Computed values

At the r²SCAN+rVV10 level, the (11-23) VLiO<sub>3</sub> surface [R3c] (remark: may be polar) shows a surface energy of 0.99 J m⁻².
At the r²SCAN+rVV10 level, Co2CrRh3S8 [R-3m] shows a formation energy of -0.69 eV atom⁻¹.
At the r2SCAN level, Al<sub>4</sub>FeV [P4/mmm] shows an atomic volume of 13.8 Å³ per atom.
At the PBEsol level, CdPa<sub>2</sub>C [P6<sub>3</sub>/mmc] shows a bulk modulus of 86 GPa.
In experiments on WS2 (P63/mmc), the size of the birefringence is 1.31 (roughly, optically negative, for light of 1,550 nm, by spectroscopic ellipsometry, on exfoliated multilayer flakes). In experiments on WS2 (layered, uniaxial, P63/mmc), the refractive index is 2.44 (at 1550 nm, along c, spectroscopic ellipsometry). At the an independent-particle absorption spectrum (r²SCAN+rVV10, shifted to HSE06's gap) level, WS<sub>2</sub> [P-62c] (gap: HSE06, wavelength: 589, thickness: 500) shows a theoretical absorption onset relative to the band gap of 0.62 eV, a real part of the complex refractive index at 589 nm of 3.62 and a birefringence Δn at 589 nm of 1.129.
At the r2SCAN level, Li3Pt4Ge [Cmmm] shows a shear elastic modulus of 70 GPa and a Young's modulus of 183 GPa.
According to r2SCAN, Ti<sub>2</sub>GdRbO<sub>6</sub> [Cmc2<sub>1</sub>] (remark: without LO-TO splitting) has a maximum zone-center phonon frequency (no LO-TO splitting) of 812 cm-1.
According to r2SCAN, Th5Sn3B [P63/mcm] has a logarithmic moment ω<sub>log</sub> of the Eliashberg spectral function at the r2SCAN level of 10.1 meV, a defect-free London length λ<sub>L</sub> with the r2SCAN functional of 103 nm, an intrinsic coherence length ξ<sub>0</sub> from r²SCAN of 165 nm, a relative width of the superconducting gap distribution on the Fermi surface (r2SCAN functional) of 55 % and a λ<sub>ep</sub>⟨(ħω)²⟩ with the r²SCAN functional of 134 meV².
In the lab, Rh2Y (Fd-3m) shows a formation enthalpy of -196.2 kJ/mol (powder, direct synthesis calorimetry at 1473 K). According to r2SCAN, C15 Rh<sub>2</sub>Y has a formation energy of -0.78 eV atom⁻¹.
According to r²SCAN+rVV10, Ra<sub>3</sub>GeO [P6<sub>3</sub>/mmc] has a net magnetization of 0.00 Bohr magnetons per atom.
According to HSE06, SnBaTeO<sub>6</sub> [P312] has a κ<sub>lat</sub> (a axis, 300 K, HSE06 BTE) of 8.31 W/m·K, a lattice thermal conductivity along the b axis at 300 K from the Boltzmann transport equation with HSE06 of 8.31 W/m·K, a phonon thermal conductivity along c at 300 K from Boltzmann transport calculations with the HSE06 hybrid functional of 3.85 W/m·K, a Λ at κ<sub>cum</sub>/κ<sub>L</sub> = 0.5 (HSE06 phonon BTE, 300 K) of 30.6 nm, an average isotopically pure lattice thermal conductivity at 300 K (BTE, HSE06) of 6.93 W/m·K and a HSE06-BTE ratio of four-phonon to total scattering for heat-conducting modes at T = 300 K of 8.4 %.
At the r2SCAN level, Zn<sub>2</sub>Au [I4/mmm] shows an atomic volume of 15.3 Å³ per atom.
According to rev-vdW-DF2, AuBiPb<sub>3</sub>S<sub>5</sub> [R3m] has a calculated density of 7.11 g cm⁻³ and an E<sub>hull</sub> (compound itself excluded from the hull) of 43 meV per atom.
According to r²SCAN, for the best-conducting or the mean polarisation, Hg<sub>3</sub>Ba<sub>5</sub> [P6<sub>3</sub>/mcm] (wavelength: 555, thickness: 10) (remark: above a zero of ε1 at 0.80 eV that is too damped to count) has an E<sub>pl</sub> of the lowest plasmon mode (best-conducting or average polarization) of 6.83 eV.
At the Boltzmann equation in r²SCAN, with Cu's mass set to 107.9 level, 2H delafossite AlCuO<sub>2</sub> (temperature: 300, grain: 20, mass of: Cu, mass: 107.9) shows an orientation-averaged phonon thermal conductivity at 300 K from the Boltzmann transport equation using r²SCAN and a modified mass for one element of 60.91 W/m·K, a maximum directional κ<sub>L</sub> at 300 K from the r2SCAN phonon Boltzmann transport equation with one element's mass modified of 72.66 W/m·K, a lattice thermal conductivity along the least conductive direction at 300 K (BTE, r2SCAN, one element's atomic mass modified) of 55.04 W/m·K, a κ<sub>lat</sub> anisotropy ratio (max/min) at 300 K from the r2SCAN phonon BTE with mass substitution on a single element of 1.32, a mean phonon thermal conductivity of the isotopically pure crystal at 300 K from the Boltzmann transport equation in r2SCAN, with the mass of one element altered of 62.20 W/m·K and an average frequency-normalised phonon broadening at 300 K from Boltzmann transport in r2SCAN with a modified mass for one element of 1.43 %.
According to r2SCAN, the (103) NiNb<sub>2</sub> surface [I4/mcm] (spin-paired calculation) has an electron work function of 4.01 eV.
According to r²SCAN+rVV10, Te7S [P3221] has a net magnetization of 0.00 Bohr magnetons per atom.
At the r2SCAN level, Ir<sub>2</sub>PtRbO<sub>6</sub> [Cmmm] shows an atomic volume of 12.3 Å³ per atom.
According to PBEsol, AlZn<sub>3</sub>Rh<sub>4</sub> [Im-3m] has a bulk modulus of 205 GPa.
According to r2SCAN, SrRhAl4Si2 [P4/mmm] has a shear elastic modulus of 50 GPa and a Young's modulus of 120 GPa.
At the r2SCAN level, the (100) Zn<sub>3</sub>CaO<sub>4</sub> surface [Pmn2<sub>1</sub>] shows a surface energy of 1.04 J m⁻².
According to r²SCAN+U with independent particles and r²SCAN+U's gap, at long wavelengths, PtMnO<sub>4</sub> [P2/c] (gap: own, wavelength: 589, thickness: 500) has an independent-particle refractive index in the long-wavelength limit of 3.31 and an IPA birefringence Δn(0) in the static limit of 0.111.
At the r2SCAN level, CdPd<sub>2</sub>Ca [I4/mmm] shows an atomic volume of 18.7 Å³ per atom.
At the optB86b-vdW level, InSb<sub>2</sub>Te<sub>4</sub> [R-3m] shows a formation energy of -0.15 eV atom⁻¹.